Computed values

Compound & Space group & System & expt. & Method & Remark & Result \\
\hline
PbCdSeTe & R3m & +1.6% uniaxial strain along [0001] & - & r²SCAN & - & lowest Γ-point phonon frequency excluding acoustic modes (imaginary reported as negative) 40.25 cm⁻¹ \\
VW₄Si₁₀ & I4/mmm & - & - & GGA-PBE & - & heat of formation -0.36 eV/atom \\
tetragonal perovskite SnTiO₃ & - & - & - & r²SCAN & - & harmonic mean of the directional hole effective masses 0.483 m0 \\
Pb₅S₃Te₂ & R3̄m & - & - & GGA-PBEsol & - & average electron effective mass 0.12 m0 \\
WRuIr₂O₈ & Cmmm & -1% biaxial strain in the (010) plane & - & GGA-PBE & - & longest Ir–X distance (X = first-shell neighbor) 2.018 angstrom; strain along the (010) plane normal 0.477 % \\
PbTe₃S & Cm & - & - & DFT-LDA & - & heat of formation -0.06 eV/atom \\
TaNbN₂ & Cm & - & - & MACE-MPA-0 (machine-learned potential) & - & heat of formation -1.09 eV/atom \\
AlP & R3̄m & at 12 GPa & AlP (F-43m) at ambient pressure: smallest direct gap = 3.6 eV (298 K, at zone centre) & HSE06@PBE & - & calculated Eg^dir 1.178 eV \\
MnPd₂Sb & P4/mmm & spins alternating (100) planes & MnPd2Sb (phase not stated): saturation moment per atom = 1.1 μB & PW91 & - & net magnetization 0.00 μB/atom \\
InSbSe₃ & - & two-dimensional structure & - & RPBE & - & heat of formation -0.34 eV/atom \\
Ta2CrMoP4 & Pm & - & - & r²SCAN & doubtful & D(E) averaged from about 0.2 eV below to about 0.2 eV above EF 0.526 states/eV per atom \\
SrCdHf₂O₆ & Fm3̄m & - & - & SCAN & - & calculated Eg^dir 0.263 eV \\
stishovite (SiO₂) & P4₂/mnm & - & - & r²SCAN & doubtful: it includes the strain energy of another functional's geometry & energy difference ΔE with respect to the Pna21 phase 127.4 meV/atom \\
Pb₃HfTi₂O₉ & Pmm2 & - & - & HSE & - & calculated band gap 3.35 eV \\
α-PbO & - & -1.5% biaxial strain in the (001) plane & unstrained PbO (P4/nmm): volume = 19.65 Å³/atom (30 K, diffraction) & DFT-LDA & - & mean atomic volume 18.9 Å3/atom \\
SnGeSi4P8 & Pm & - & - & PET-OMAD-S (machine-learned potential) & without LO-TO splitting & highest-frequency Γ mode without LO–TO splitting 531 cm⁻¹ \\
Cs2InSbBr6 & Fm-3m & -3% biaxial strain in the (111) plane, other dimensions held & - & GGA-PBE & - & total energy per atom referenced to zero strain 8.029 meV/atom; average of the two in-plane principal stresses (tension taken as positive) -1.122 GPa \\
CuAl₃ & P4/mmm & - & - & EAM (force field) & - & lowest Γ-point phonon frequency excluding acoustic modes (imaginary reported as negative) 124.5 cm⁻¹ \\
cubic SrZrO₃ & Pm3̄m & - & SrZrO3 (Pnma): bulk modulus = 157 GPa (powder, quoted from McKnight et al. and Knight and Bull) & GGA-PBE & - & B0 153 GPa \\
ZnCd₃O₄ & Pm3̄m & - & ZnCd3O4 (alloy, Fm-3m): optical gap = 2.8 eV & WC & - & calculated band gap 0.00 eV \\
CuBiSeCl2 & Cmcm & on the lattice of CuBiSCl2 & unstrained CuBiSeCl2 (Pnma): band gap = 1.33 eV (powder, 300 K, diffuse reflectance) & rev-vdW-DF2 & - & calculated Eg^dir 0.906 eV \\
SnCdSeTe & R3m & on the lattice of SnGeSeTe & - & rVV10 & without LO-TO splitting & highest-frequency Γ mode without LO–TO splitting 133 cm⁻¹ \\
Er₂Ni₁₂As₇ & P6̄ & - & a = 9.351, c = 3.798 Å (diffraction) & GGA-PBE & - & a-axis lattice constant 9.335 angstrom; lattice parameter c 3.820 angstrom \\
BiSb & R3m & - & - & WC & doubtful: it includes the strain energy of another functional's geometry & heat of formation 0.01 eV/atom \\